| formula | space group | functional | result | measured |
|---|---|---|---|---|
| C4H10Bi | P21/c, #14 | r2SCAN+rVV10 | volume 9.6 Å³ per atom | - |
| Cs2Rb3Br5 | C2/m, #12 | r2SCAN+rVV10 | volume 43.2 Å³ per atom | - |
| NaErS2 | R-3m, #166 | r2SCAN | volume 22.1 Å³ per atom | volume 22.37 Å³/atom (diffraction) |
| Rh2MnSi | P4/mmm, #123 | r2SCAN | permittivity at 633 nm (ε1) 3.6; permittivity at 633 nm (ε2) 15 | - |